| compound | symmetry | system | method | remark | result | lab value |
|---|---|---|---|---|---|---|
| gallium aluminum antimonide (Ga$_3$AlSb$_4$) | Amm2, #38 | +1% [010] uniaxial strain | PET-MAD-S 1.6 (machine-learned potential) | - | volume per atom 29.2 Å³ per atom | - |
| HgSnCO | R3m, #160 | under +3.6% shear between [1-100] and [0001] | WC | - | E$_{strained}$ − E$_{unstrained}$ 2.278 meV per atom; shearing stress 1.223 GPa | - |
| barium manganese bismuth oxide (Ba$_5$Mn$_2$BiO$_{10}$) | I4/mmm, #139 | - | DFT-r2SCAN | - | net magnetic moment μ 0.39 μ_B/atom | - |
| Li$_2$TaAsO$_6$ | P4/m, #83 | - | PET-OMAD-S (machine-learned potential) | - | c$_{44}$ 86.78 GPa | - |
| tungsten molybdenum oxide (WMoO$_6$) | Cmm2, #35 | -1% [100] uniaxial strain | DFT-PBE | doubtful | CBM effective mass 0.41 m_0 | - |
| magnesium tantalum niobium oxide (MgTaNbO$_6$) | P-42$_1$m, #113 | - | DFT-PBEsol | - | calculated minimum direct band gap 2.483 eV | - |
| KSn$_2$AsF$_2$ | P-6m2, #187 | 2 GPa | DFT (LDA) | doubtful: the gap is so narrow that the bands may be crossed or inverted | calculated minimum direct band gap 0.460 eV | - |
| intermetallic Ti$_2$Ru$_4$IrAl$_3$ | P4mm, #99 | - | SevenNet-0 (machine-learned potential) | without LO-TO splitting | highest phonon wavenumber at q = 0 (without LO–TO splitting) 338 cm⁻¹ | - |
| hafnium zirconium oxide (HfZrO$_4$) | Pc, #7 | 5 GPa | DFT-PBEsol | doubtful | maximum distance from Hf to its first-shell neighbors 2.194 angstrom | - |
| antiperovskite Fe3RhN | Pm-3m | - | DFT-PBEsol | - | net magnetic moment μ 1.67 μ_B/atom | saturation moment per atom = 1.66 μB (powder, saturation magnetisation) |
| barium titanium tin oxide (BaTi$_2$SnO$_6$) | P4/mmm, #123 | - | DFT (LDA) | doubtful | CBM effective mass 0.61 m_0 | - |
| lithium magnesium gallium oxide (LiMg$_6$GaO$_8$) | P4/mmm, #123 | - | mBJ | - | calculated minimum direct band gap 4.625 eV | - |